Crystal	Space group	Case	Method	Calculated band-gap energy [eV]	experiment
tetragonal SmRh2Ge2(100) surface	No. 139	4.1 Å film	HISS	0.00	-
Nb5Se4	I4/m	(101) surface, 6.4 Å film	r2SCAN meta-GGA	0.00	bulk Nb5Se4 (I4/m): band gap = 0 eV (a metal, no gap)
tetragonal NbTaGe2Sb2	No. 99	-	LAK	0.00	-
tetragonal MgHfZrZn(110) surface	No. 99	6.5 Å film	r2SCAN meta-GGA	0.00	-